Sc2Rh5B2Si (space group P4/mbm), Bi substituting for Si, 1 in 4
functional: DFT-HSE06
substitution energy E_sub: 2.3 eV

Ag4Zn5(100) (space group I4/mmm), t_film = 12.4 Å
functional: DFT-PBEsol
average DOS within approximately ±0.2 eV of the Fermi level: 0.283 states/eV per atom

Sr4Pt2Pd (space group R-3m)
functional: SOGGA11
cell volume per atom: 31 Å3/atom

K2CdAsH (space group P21/m)
functional: DFT-HSE06
computed widest band gap in the vicinity of the Fermi level: 1.724 eV
computed HOMO-LUMO gap: 1.724 eV

Co (cobalt) (space group Fm-3m), (111) surface plane, t_film = 18.0 Å
functional: DFT (LDA)
net magnetization: 1.6 Bohr magnetons per atom

PbCl2 (lead(II) chloride) (space group Fm-3m)
functional: DFT-HSE06
computed widest band gap in the vicinity of the Fermi level: 4.363 eV
computed HOMO-LUMO gap: 4.363 eV
experimental value: PbCl2 (orthorhombic, Pnma): band gap = 4.88 eV (298 K)

ScZrAl (space group I4mm), (110) surface, 11.1 Å film
functional: DFT-HSE06
work function: 3.6 eV

BaCa3La2Nb2O12 (space group Pm)
functional: DFT-r2SCAN
cell volume per atom: 15 Å3/atom

KLiS, (100)-oriented film, t ≈ 13 Å, outermost K atoms replaced with Na
functional: DFT-PBEsol
mean nearest-neighbour distance: 2.605 angstrom
z_max − z_min of the atomic positions: 10.47 angstrom
substituent–host NN distance in the slab: 2.746 angstrom

AgZnTe2(110) (space group I-42d), t_film = 8.8 Å
functional: DFT-r2SCAN
surface energy per unit area: 0.3 J/m2

Hf3GeCN (space group P-3m1), As replacing Ge (AsGe), substitution level 1/6
functional: r²SCAN+D3(BJ)
average DOS within approximately ±0.4 eV of the Fermi level: 0.322 states/eV per atom

LiAlSe2 (space group Pna21), neutral Se vacancy (site 1 of 2), 32-atom cell
functional: DFT-HSE06
computed widest band gap in the vicinity of the Fermi level: 3.486 eV
computed HOMO-LUMO gap: 3.486 eV
experimental value: undoped LiAlSe2 (Pna21): band gap = 3.6 eV (powder, optical band gap)

Sn2S3Se, Bi replacing Se (BiSe) in a sheet, substitution level 1/6
functional: r²SCAN+D3(BJ)-ATM
substitution energy E_sub: 2.2 eV

Ta2Ni3Zn(10-10) (space group P63/mmc), t_film = 4.2 Å
functional: DFT-HSE06
computed bandgap energy: 0.0 eV

BaLaNO (space group Pmc21), P replacing N (PN), 12.5% P doping
functional: evGW0@PBEsol
computed widest band gap in the vicinity of the Fermi level: 1.836 eV
computed HOMO-LUMO gap: 1.836 eV

W2Mo2S5Te3 (space group P3m1), neutral vacant Te site (VTe) (site 1 of 3), 48-atom simulation cell, with respect to the elemental phases
functional: rVV10
E_f: 1.6 eV

HfZr7C4N (space group R3m)
functional: DFT-PBEsol
mixing enthalpy with respect to R-3m Hf8C4N and R-3m Zr8C4N: -0.612 meV atom⁻¹

Zr5Ni3 (space group P-4m2)
functional: vdW-DF3-opt1
computed bandgap energy: 0.0 eV

Ba4PdCuZn2(11-20) (space group P-6m2), t_film = 11.2 Å
functional: DFT-r2SCAN
mean nearest-neighbour distance: 2.896 angstrom
z_max − z_min of the slab's atomic positions: 9.193 angstrom
min. internuclear distance: 2.453 angstrom

Ti4TaW13 (space group P3m1), close dopant pair
functional: DFT-PBEsol
remark: doubtful: the reference from which the result counts may be unsound
defect pairing energy (negative when pairing is favourable): 0.159 eV

GeTiTe3, neutral vacant Ti site (VTi) in a sheet, periodic cell with 30 atoms
functional: DFT-r2SCAN
z_max − z_min of the atomic positions: 3.858 angstrom
average nearest-neighbor outward relaxation at the defect site: 0.209 angstrom
maximum host-atom displacement: 0.239 angstrom

CaMgCu (space group Pbcm)
functional: r²SCAN+D3(BJ)
average DOS within approximately ±0.4 eV of the Fermi level: 0.476 states/eV per atom

Gd2BiO2 (space group I4/mmm)
functional: DFT-PBEsol
lattice parameter along the a axis: 3.871 angstrom
lattice constant c: 13.48 angstrom
crystal density: 9.133 g/cc
mean nearest-neighbour distance: 2.501 angstrom
min. internuclear distance: 2.243 angstrom
experimental value: a = 3.918 Å (powder)

Tl2MoO4 (space group C2), V substituting for Mo, 1 in 4
functional: DFT-r2SCAN
total spin moment m_s of the cell: 1 Bohr magnetons
highest spin magnetic moment among all atomic sites: 0.250 Bohr magnetons

LiAg3Cl4 (space group I-42m)
functional: r²SCAN+D4+SOC
remark: doubtful: it includes the strain energy of another functional's geometry
formation energy from the elements: -1.0 eV/atom

K2Al2SeS3 (space group P1)
functional: HSE06+BSE
reflectance (589 nm): 12.78 %
refractive index at a wavelength of 589 nm: 2.113

Ba4Zn2PNAs2 (space group Pm)
functional: DFT-HSE06
computed bandgap energy: 1.1 eV

CaMg5Ga2 (space group Immm)
functional: DFT (LDA)
average DOS within approximately ±0.4 eV of the Fermi level: 0.381 states/eV per atom

SrMg5Y4 (space group P4/mmm), neutral vacant Mg site (VMg) (site 3 of 3), periodic cell with 40 atoms
functional: DFT (LDA)
average DOS within approximately ±0.4 eV of the Fermi level: 1.098 states/eV per atom

CaBi2ZrO6 (space group R3), neutral O vacancy (2-fold site), 30-atom cell, from the pure elements
functional: SevenNet-l3i5 (machine-learned potential)
E_f: 4.6 eV

Zn5SSe2Te2(100) (space group I-4m2), t_film = 6.1 Å
functional: r²SCAN+D4
VBM depth below vacuum: 5.4 eV

Lu2FeS4 (space group Fd-3m), Se replacing S (SeS), substitution level 1/16
functional: MACE-MPA-0 (machine-learned potential)
substitution energy E_sub: 0.3 eV